| Compound | Functional | Remark | Highest optical phonon frequency at Γ [cm⁻¹] | measured |
|---|---|---|---|---|
| kyawthuite (BiSbO4) | HSE06+D3 | without LO-TO splitting | 812 | highest zone-centre phonon = 783 cm⁻¹ (powder, Raman) |